When Cu4Mn3O8 (C2/m) is calculated with DFT (PBE), the density is 5.47 g/cm³, the energy above competing phases is 40 meV/atom and the cohesive energy is 4.52 eV/atom.

When CdBaGe (P63/mmc) is calculated with DFT (PBE), the net moment is 0.00 μB per atom.

We ran r2SCAN+rVV10 on ordered BiI0.5Br0.5 (C2/m) and found that its volume is 36.5 Å³ per atom.

We ran r2SCAN meta-GGA on ordered CsIn0.5Al0.5H3 (Cmcm) and found that its density is 2.98 g/cm³, its energy above competing phases is 27 meV/atom and its cohesive energy is 2.40 eV/atom.

We ran r2SCAN+rVV10 on Si4B2O11 (C2) and found that its net moment is 0.00 μB per atom.

When ordered HfBr1.5Cl1.5 (Amm2) is calculated with r2SCAN+rVV10, the density is 5.18 g/cm³, the energy above competing phases is 30 meV/atom and the cohesive energy is 4.47 eV/atom.

When Hf2YSbO8 (P1) is calculated with HSE06 hybrid DFT, the theoretical least direct gap is 5.18 eV.

When ordered Ba1.5Sr0.5ZnWO6 (R3m) is calculated with r2SCAN meta-GGA, the volume is 13.2 Å³ per atom.

When Co3Si4O12 (C2/m) is calculated with r2SCAN+U, the density is 3.61 g/cm³ and the energy above competing phases is 72 meV/atom.

When Rb3MnH5 (I4/mcm) is calculated with r2SCAN+rVV10, the largest atomic moment is 3.42 μB, the magnetisation is 0.00 T and the lead of parallel spins over the best other order is -14 meV per magnetic atom.

When WTl2O4 (P-3m1) is calculated with DFT (PBE), the density is 7.21 g/cm³, the energy above competing phases is -161 meV/atom and the cohesive energy is 5.21 eV/atom. In experiments on WTl2O4 (hexagonal), the density is 7.854 g/cm³.

When SnZn2Sr2N4 (R-3m) is calculated with HSE06 hybrid DFT, the theoretical band gap is 1.53 eV.

When TlPt4Gd (F-43m) is calculated with r2SCAN meta-GGA (remark: the magnetic order is undecided), the largest atomic moment is 7.03 μB, the magnetisation is 0.00 T, the size of the spin polarisation at Fermi level is 0.0 % and the lead of parallel spins over the best other order is 0.0 meV per magnetic atom.

We ran r2SCAN meta-GGA on AgPaB2O6 (R-3) and found that its density is 6.01 g/cm³, its energy above competing phases is 54 meV/atom and its cohesive energy is 6.48 eV/atom.

When AlAuHf (P63mc) is calculated with r2SCAN meta-GGA, the volume is 18.4 Å³ per atom.

When AcRhPo (F-43m) is calculated with r2SCAN+rVV10, the density is 10.44 g/cm³, the cohesive energy is 5.00 eV/atom and the states at Fermi level is 0.015 per eV per atom.

We ran r2SCAN+rVV10 on ordered KTa0.5Nb0.5Se3 (Cm) and found that its volume is 27.2 Å³ per atom.

When Pa2MnO6 (I4/mmm) is calculated with r2SCAN+U, the volume is 12.6 Å³ per atom.

We ran r2SCAN meta-GGA on RhZnSr3O6 (R-3c) and found that its density is 5.93 g/cm³, its energy above competing phases is -11 meV/atom, its cohesive energy is 4.94 eV/atom and its states at Fermi level is 0.42 per eV per atom.

We ran r2SCAN meta-GGA on Cd4AuPd3 (P4/mmm) and found that its net moment is 0.00 μB per atom.

We ran r2SCAN meta-GGA on TiFeSi (P-62m) (no spin) and found that its density is 5.72 g/cm³, its cohesive energy is 5.22 eV/atom and its states at Fermi level is 0.669 per eV per atom. As measured, TiFeSi (ordered Fe2P-type superstructure, orthorhombic, Ima2) has a density of 5.51 g/cm³ (X-ray density).

We ran r2SCAN+U on CrCoLa2O6 (P-1) and found that its energy of formation is -2.85 eV per atom.

When Mn2NiAuSb2 (P-4m2) is calculated with r2SCAN meta-GGA, the density is 8.65 g/cm³, the energy above competing phases is 7 meV/atom, the cohesive energy is 3.57 eV/atom and the states at Fermi level is 0.18 per eV per atom.

We ran r2SCAN meta-GGA on SrTiO3 (I4cm) and found that its volume is 11.9 Å³ per atom. When SrTiO3 (Pm-3m) is measured, the volume is 11.85 Å³/atom (diffraction).

We ran DFT (PBEsol) on Al2SmLa3 (Pmc21) (remark: 4f moments left out) and found that its net moment is 0.00 μB per atom.

We ran r2SCAN meta-GGA on CeNb3O9 (I4mm) and found that its energy of formation is -2.99 eV per atom.

We ran r2SCAN+rVV10 on Hg2MoP2S2 (P3m1) and found that its energy of formation is -0.40 eV per atom.

We ran r2SCAN meta-GGA on NaLiO (Pnma) and found that its volume is 9.8 Å³ per atom.

We ran r2SCAN+U+rVV10 on spinel Co2SiO4 and found that its theoretical least direct gap is 2.58 eV.

We ran a fit to the RPA's screening (on r2SCAN's bands) on Tl2SiCl6 (P-3m1) and found that its inverse range of the screening is 1.27 Å⁻¹.

When Fe2SrAs2 (I4/mmm) is calculated with r2SCAN meta-GGA, the volume is 20.0 Å³ per atom. In the lab, it shows a volume of 19.04 Å³/atom (diffraction).

We ran RPBE on WVNaO6 (P3) (compare: mixture) and found that its band gap in RPBE is 2.98 eV.